ordered LaAl0.5Ga0.5 (Cmcm) by vdW-DF3-opt1 -> calculated band gap 0.00 eV
CdInPSe, (11-20)-oriented slab, roughly 8 angstroms thick, using the ordered phase's crystallographic axes, outermost phosphorus atoms replaced by arsenic by r2SCAN meta-GGA -> calculated band gap 1.65 eV
CrRh3 (Pm-3m) by AM05 -> calculated band gap 0.00 eV
CdS (Cmc21) by HSE06 hybrid DFT -> calculated band gap 2.23 eV; vs lab value: CdS (wurtzite, P63mc): band gap = 2.42 eV (at Γ)
SrMgGe (Pnma), (001) surface, 16.9 Å film by HISS -> calculated band gap 0.38 eV
LaRu2B2 (010) surface (Fddd), d_slab = 9.1 Å by HSE03 -> calculated band gap 0.00 eV
GaAl3P2As2 (Amm2) by DSH -> calculated band gap 2.00 eV
Ba2Pb2Ta3NbO12 (I4mm) by r2SCAN meta-GGA -> calculated band gap 0.00 eV
HgTlCl, (100)-oriented slab, roughly 9 angstroms thick, using the ordered phase's crystallographic axes, outermost chlorine atoms replaced by bromine by HSE06 hybrid DFT -> calculated band gap 1.46 eV
BiAlO3 (Pcca) by DSH (remark: doubtful: the k-points may have missed a band edge, or a crossing of bands) -> calculated band gap 4.30 eV
MgRh3In2 (10-10) surface (P-3m1), d_slab = 15.5 Å by HSE03 -> calculated band gap 0.00 eV
Sc2AlN3 (C2/m) by DD-r2SCANH -> calculated band gap 1.64 eV
ordered PbS0.5Se0.5 (110) surface (I41/amd), d_slab = 8.5 Å by HISS+SOC -> calculated band gap 1.49 eV; vs lab value: bulk PbS0.5Se0.5 (alloy, Fm-3m): band gap = 0.33 eV (300 K)
Ni6AgCu (P-1) by HISS -> calculated band gap 0.00 eV
Y2ZrAs3 (110) surface (I4/mmm), d_slab = 11.2 Å by HSE06 hybrid DFT -> calculated band gap 0.00 eV
CoPt2Ni2 (R3m), (11-20) surface, 5.3 Å film by DFT (PBEsol) -> calculated band gap 0.00 eV
Ba3Pd2PtMn3Ga3 (Cm) by r2SCAN meta-GGA -> calculated band gap 0.00 eV
TaNbSnO6 (Cm) by M11 -> calculated band gap 8.60 eV
ordered MoSe0.5S1.5 (Pm), free-standing 2D crystal, 3 ML by DFT-LDA -> calculated band gap 0.83 eV; vs lab value: MoSe0.5S1.5 (alloy, P63/mmc): optical gap = 1.79 eV (1 layer, photoluminescence)
ZnIn2Se3S (Cm) by HSE06 hybrid DFT -> calculated band gap 1.92 eV
FeNi2 (I4/mmm) by r2SCAN+rVV10 -> calculated band gap 0.00 eV
Zn3Cd3S2SeTe3 (Cm) by revPBE0 -> calculated band gap 2.28 eV
Ba2PN3 (001) surface (P-1), d_slab = 12.5 Å by HSE06 hybrid DFT -> calculated band gap 2.79 eV
Ca2Pt2Sn (100) surface (Immm), d_slab = 4.4 Å by r2SCAN meta-GGA -> calculated band gap 0.00 eV
FeIr2Ni8 (C2/m), (110) surface, 10.3 Å film by HISS -> calculated band gap 0.00 eV
La3CuO6, (110)-oriented slab, roughly 10 angstroms thick, using the ordered phase's crystallographic axes, outermost oxygen atoms replaced by selenium by HSEsol -> calculated band gap 1.10 eV
SrAs2Se2S2 (P1) by DD-r2SCANH -> calculated band gap 2.11 eV
Mg2Pd3Sn (P-3m1) by DFT (PBEsol) -> calculated band gap 0.00 eV
In2AlBSb4 (Cm) by BEEF-vdW -> calculated band gap 0.00 eV
HfZr2TiN4 (11-20) surface (P3m1), d_slab = 4.6 Å by MS1 -> calculated band gap 0.00 eV
InGaSe3 (P21/m), free-standing 2D crystal, thickness 1 layer by HSE12 -> calculated band gap 2.21 eV
CaAl2Te4 (P4/nbm) by HSE06 hybrid DFT -> calculated band gap 1.98 eV